| crystal | symmetry | theory | formation energy per atom [eV per atom] | experiment |
|---|---|---|---|---|
| tetragonal Mn2Sb | P4/nmm | r2SCAN+rVV10 | -0.18 | formation enthalpy -27.6 kJ/mol (powder, 298 K, high-temperature direct synthesis calorimetry) |
| Fe2As | P4/nmm | BEEF-vdW | -0.01 | - |
| K2ReH9 | P-62m | r2SCAN | -0.33 | - |
| ScCu2 | I4/mmm | r2SCAN | -0.24 | - |
| Ba2V2Te2O11 | P21/m | vdW-DF2 | -2.45 | - |
| half-Heusler TiNiSb | - | r2SCAN | -0.55 | - |
| kyawthuite (BiSbO4) | C2/c | r2SCAN+D3 | -1.57 | - |
| Mo2N | I41/amd | r2SCANh | -0.29 | formation enthalpy -69.61 kJ/mol, or -0.2405 eV/atom (powder, 298 K, combustion calorimetry) |